CsKAuP (P21/m), at 2 GPa; DFT (PBEsol); frequency of the lowest Γ-point optical mode (negative values denote imaginary frequencies) 43.29 1/cm
ZnLuLaCa (I4/mmm); DFT (PBEsol); frequency of the lowest Γ-point optical mode (negative values denote imaginary frequencies) 54.84 1/cm
orthorhombic perovskite yttrium indium oxide; hybrid DFT (HSE06); calculated bandgap 4.30 eV; vs expt.: YInO3 (P63cm): band gap = 3.8 eV (powder, diffuse reflectance edge)
AgCa2LiBr6 (R3); PBEsol0+SOC; calculated bandgap 5.16 eV
Bi2Ca2Sr2S (I4/mmm), -4.5% uniaxial strain along [001], other dimensions held; MN12-SX; calculated minimum direct energy gap 1.611 eV
LaAl2Ca (Fm-3m); PET-OMAD-S (machine-learned potential); atomic volume 25.2 Å³/atom
Al2CaSrSi2O8F2 (C2); DFT (PBEsol); calculated bandgap 5.22 eV
BaAsH (R3m); PBEsol on HSE06 bands + spin-orbit coupling; isotropic average of the electron mobility at room temperature 44.73 cm² V⁻¹ s⁻¹; μe in the basal plane at room temperature 41.61 cm² V⁻¹ s⁻¹; electron mobility (∥ c, 300 K) 50.98 cm² V⁻¹ s⁻¹; direction-averaged hole drift mobility at room temperature 86.17 cm² V⁻¹ s⁻¹; hole mobility in the ab plane at room temperature 94.19 cm² V⁻¹ s⁻¹; μh along c at room temperature 70.14 cm² V⁻¹ s⁻¹